We ran PET-MAD-S 1.6 (machine-learned potential) on SnGe2N4 [Imma] (biaxially strained by +1.5% in the (001) plane) and found that its strain-induced change in total energy is 5.336 meV per atom and its average in-plane normal stress (+ tensile, − compressive) is 5.074 GPa.
We ran DFT (PBE) on a sheet of HfTiTe6 and found that its calculated band-gap energy is 0.0 eV.
When Sr2RuPbO6 [I4/m] (in the Sr2RuSnO6 lattice) is calculated with DFT (PBE), the net magnetic moment μ is 0.2 μB/atom.
We ran DFT (PBEsol) on ordered Al0.75Ga0.25As [P-43m] (biaxially strained by +4.5% in the (111) plane, cell otherwise fixed) (remark: doubtful: it includes the strain energy of another functional's geometry) and found that its strain-induced change in total energy is 60.11 meV per atom.
We ran r2SCAN meta-GGA on cadmium metasilicate [Cm] (in the ZnSiO3 lattice) and found that its mean distance to the closest neighbouring atom is 1.780 Å and its mean first-shell distance at the Cd site is 2.155 Å.
When W2MoSnS8 [P-6m2] is calculated with PBE+D3(BJ), the density of states N(E) averaged over approximately EF ± 0.4 eV is 0.081 states/eV per atom.
When Nb2CoCu [Pm] is calculated with DFT (PBEsol), the average distance from the Nb site to its 7 nearest neighbors is 2.647 Å.
We ran DFT (PBE) on Bi2RuFeO6 [R3] (biaxially strained by -1.6% in the (0001) plane) and found that its unit-cell edge length a is 5.574 Å, its length of lattice vector c is 14.20 Å, its density is 8.747 g/cm³, its mean distance to the closest neighbouring atom is 2.078 Å, its shortest Fe–neighbor distance in the first coordination shell is 1.975 Å and its largest Fe–ligand distance in the first coordination shell is 2.173 Å.
We ran PBEsol0 on YSc2N3 [P-3m1] (remark: doubtful: the step to a band edge, which was taken from another method's bands, may not hold here) and found that its calculated band-gap energy is 1.5 eV.
When a two-dimensional crystal of BiSbSe3 is calculated with DFT (PBE), the mean distance to the closest neighbouring atom is 2.816 Å, the distance between the outermost atomic planes is 6.987 Å, the unit-cell edge length a is 4.115 Å, the unit-cell parameter b is 7.177 Å and the mean first-shell distance at the Se site is 2.960 Å.
In the lab, FeVO4 (P-1) shows an ordered moment of 4.51 μB (for Fe, the largest of three sites, along the ellipse's major axis, at 2 K, by neutron diffraction). We ran DFT (PBEsol) on ferric vanadate [Cmmm] and found that its density of states N(E) averaged over approximately EF ± 0.2 eV is 0.693 states/eV per atom, its DOS spin polarization near EF is -67.39 % and its highest spin moment of any atom is 1.406 μ_B.
When Li2PbSn [P4/mmm] (+3% uniaxial strain along [110]) is calculated with DFT (PBE), the average volume per atom is 22 Å³/atom.